[HSE06] Bi2MoO6 (Aea2): net moment = 0.0 μB/atom
[r2SCAN+rVV10] NaCl-type HgSe: net moment = 0.0 μB/atom
[r2SCAN] O14S2Sm2Te2Zn (#2) (remark: 4f moments left out): net moment = 0.0 μB/atom
[r2SCAN] CsO7P2Sb (#5): net moment = 0.0 μB/atom
[r2SCAN+U] Ag2MnO3 (#92): net moment = 0.5 μB/atom
[r2SCAN] inverse spinel Ga2MgO4 (#74): net moment = 0.0 μB/atom
[r2SCAN+rVV10] AlNaTe2 (#122): net moment = 0.0 μB/atom
[r2SCAN] ScZrN2 (P-3m1): net moment = 0.0 μB/atom
[r2SCAN] BaLa2MnN5 (#140): net moment = 0.0 μB/atom
[r2SCAN] La2AcTa3O12 (Cmc21): net moment = 0.0 μB/atom
[r2SCAN] AuInTi (#216): net moment = 0.0 μB/atom
[r2SCAN+D4] AsGaSeSi (#160): net moment = 0.0 μB/atom
[r2SCAN+rVV10] Al2MgN4Si (#62): net moment = 0.0 μB/atom
[r2SCAN] Zr2Ir (I4/mcm): net moment = 0.0 μB/atom
[r2SCAN] FeMnSiV (#216): net moment = 0.0 μB/atom
[r2SCAN] PbZnO2 (Pbca): net moment = 0.0 μB/atom
[r2SCAN+rVV10] wurtzite BeSe: net moment = 0.0 μB/atom
[r2SCAN] InNaTe4Zn2 (#31): net moment = 0.0 μB/atom
[HSE06] LiSi2P3 (Cmc21): net moment = 0.0 μB/atom
[r2SCAN] CPa2Tl (#166): net moment = 0.0 μB/atom
[HSE06] Al4As5Ga (#156): net moment = 0.0 μB/atom
[HSE06] Ca2AuP (P21/m): net moment = 0.0 μB/atom
[r2SCAN] ilmenite NiO3Ti (#148): net moment = 0.0 μB/atom; vs measured: saturation moment per atom 0.446 μB (in a saturating field, 1.5 K, pulsed-field magnetisation)
[r2SCAN] La2Rh3Al9 (Cmcm): net moment = 0.0 μB/atom
[r2SCAN] Ca3GeMgN4 (#52): net moment = 0.0 μB/atom
[r2SCAN+rVV10] Sn3IrF3 (R3m): net moment = 0.0 μB/atom
[r2SCAN+rVV10] NScZr (#187): net moment = 0.0 μB/atom
[r2SCAN] Cu2MgTe2 (#164): net moment = 0.0 μB/atom
[r2SCAN] L12 FePt3 (Pm-3m): net moment = 0.0 μB/atom; vs measured: FePt3 (disordered, Fm-3m): saturation moment per atom 1 μB (disordered by plastic deformation, 24.9 at.% Fe)
[HSE06] NOS2Y3 (#12): net moment = 0.0 μB/atom
[r2SCAN] Mo11Si5 (#97): net moment = 0.0 μB/atom
[r2SCAN] BaBi2O (P-3m1): net moment = 0.0 μB/atom